First-principles data

a learned potential (on structures that it relaxed and DFT didn't) run on Y2CoMnO6 (P2_1/c), ion: Cu, by: interstitial, directions: 1 finished: E_m (Cu_i, lowest-barrier path, MLIP) = 1.06 eV
r2SCAN+rVV10 run on cinnabar (HgS) (P3221) finished: volume per atom = 23.8 Å^3/atom; vs measured: volume = 23.55 Å³/atom (diffraction)
r2SCAN+U run on KCa8Cu7F32 (Cmmm) (remark: the magnetic order is undecided) finished: highest magnetic moment on any atom = 0.80 μ_B, magnetisation μ_0M = 0.04 T, ferromagnetic stabilization energy relative to the lowest competing magnetic order = 0.0 meV per magnetic atom
r2SCAN0 run on IrSi23O47F (Amm2) finished: volume per atom = 7.8 Å^3/atom
DFT-r2SCAN run on K4Zn2OS3 (Cm) finished: theoretical band gap E_g = 2.99 eV
r2SCAN+U run on NaFeAs2O7 (P-1) finished: calculated density = 3.87 g/cm^3, energy above the convex hull of competing phases = 19 meV atom⁻¹
DFT-r2SCAN run on Hf2Ti2Nb2CdB10O2 (P-6m2) finished: surface energy weighted by Wulff facet area fractions = 0.67 J/m², percentage area of the main crystallographic form in the equilibrium habit = 83 %, equilibrium morphology flatness = 10.12, elongation of the Wulff shape = 1
r2SCAN+rVV10 run on Sc6In5S11 (P-3m1), (0001) surface finished: workfunction = 3.54 eV
DFT-HSE06 run on MgInF5 (C2/c) finished: theoretical smallest direct gap = 7.07 eV
r2SCAN+rVV10 run on CaZrSb (P4/nmm) finished: calculated density = 5.29 g/cm^3, energy above the convex hull of competing phases = 21 meV atom⁻¹, E_coh per atom = 4.59 eV per atom, total DOS at the Fermi energy = 0.27 per eV per atom
r2SCAN+rVV10 run on π-SnSe (P213) finished: ΔE_f = -0.46 eV per atom; vs measured: SnSe (Pnma): formation enthalpy = -21.7 kcal/mol (298 K, hot-zone calorimetry)
DFT-r2SCAN run on ZrAg2Al5 (P4mm) finished: volume per atom = 16.8 Å^3/atom
HSE06, as a correction to r2SCAN+rVV10 run on Cd3(SH)S2Cl (C2/c), (001) surface (remark: about 1.0 eV less on a face of like energy) finished: HSE06 ionization potential of the most stable surface = 7.73 eV, depth of the HSE06 conduction band minimum below the vacuum level = 4.96 eV
DFT-r2SCAN run on Li6InN3 (P-1) finished: net spin moment = 0.00 μB per atom
DFT-r2SCAN run on tetragonal dysprosium niobate finished: ε_inf = 4.45, min ω_opt(Γ) = 106 cm^-1, maximum phonon frequency ω_max at Γ (with NAC) = 828 cm^-1
DFT-r2SCAN run on RaAcS2 (R-3m), (10-17) surface finished: E_surf = 0.58 J/m²
DFT-r2SCAN run on Zr3In (Cmcm) finished: net spin moment = 0.00 μB per atom
DFT-r2SCAN run on Mg7Zn10As2Te14 (Fmm2) finished: calculated density = 4.75 g/cm^3, E_coh per atom = 2.64 eV per atom
DFT-r2SCAN run on aluminum arsenate (P2/c) finished: calculated density = 5.22 g/cm^3, energy above the convex hull of competing phases = 33 meV atom⁻¹, E_coh per atom = 5.11 eV per atom; vs measured: AlAsO4 (P3121): density = 3.25 g/cm³
r2SCAN+U run on manganese orthogermanate (Imma) finished: calculated density = 5.11 g/cm^3, energy above the convex hull of competing phases = -20 meV atom⁻¹; vs measured: density = 5.13 g/cm³ (β, modified spinel, X-ray density, quenched from high pressure, X-ray diffraction)
r2SCAN+U+rVV10 run on copper(II) hydrogen sulfate (P-1) finished: ΔE_f = -1.28 eV per atom
DFT-r2SCAN run on Sc9Ti2Ta2C11 (P-1), dilute O solute finished: solution energy of O on the C site = -7.88 eV, enthalpy of solution of O substituting for C at the solubility limit = -1.07 eV, O_C defect relaxation volume ΔV_rel = -7.3 Å³
an optimally tuned hybrid (PBE-based) run on Ba3Ge2Si2Te (I-42m) finished: tuned fraction of short-range exact exchange = 28.6 %, spread of the Wannier function used for tuning = 6.04 Å²
the study of doping limits (r2SCAN, against HSE06's band edges) run on K4Bi3SbO12 (R-3) finished: n-type doping limit below the conduction band minimum = -1.22 eV
PET-MAD corrected by r2SCAN, by classical dynamics run on CuThNS (R-3m), element: Cu, temperature: 600, vacancies: 0 finished: log₁₀ of the 600 K Cu self-diffusivity D* (defect-free lattice, may be an upper limit) = -7.72 log₁₀ of cm²/s, base-10 logarithm of the copper ion conductivity (or its upper limit) in the pristine crystal at 600 K from molecular dynamics using a DFT-corrected interatomic potential = -2.89 S/cm, E_a for Cu diffusion (perfect lattice, DFT-corrected MLIP-MD) = 0.64 eV
DD-RSH-CAM with spin-orbit coupling run on brannerite-type zinc metavanadate (C2/m) finished: theoretical band gap E_g = 4.86 eV; vs measured: band gap = 2.09 eV (powder, diffuse reflectance)
DFT-r2SCAN run on Co4ZnAl3 (Im-3m) finished: bulk modulus = 196 GPa
r2SCAN+rVV10 run on Ba3BiI3 (I4_132), neutral vacancy on the iodine sublattice (VI), I-rich limit finished: defect formation enthalpy ΔH_f = 3.75 eV
HSE06, as a correction to r2SCAN+rVV10 run on delafossite LaCuO2 (R-3m), (01-12) surface, against: GaAs finished: ionisation energy calculated with HSE06 = 5.25 eV, depth of the HSE06 conduction band minimum below the vacuum level = 1.36 eV
DFT-HSE06 run on LaAsN2 (P2_1/c) finished: theoretical band gap E_g = 1.70 eV
DFT-HSE06 run on zinc orthovanadate (P4_332) finished: theoretical band gap E_g = 4.29 eV; vs measured: Zn3V2O8 (Cmce): band gap = 2.96 eV (powder, UV-vis absorption edge with integrating sphere)
DFT-r2SCAN run on X2-Y2SiO5 (C2/c), (10-1) surface finished: E_surf = 1.10 J/m²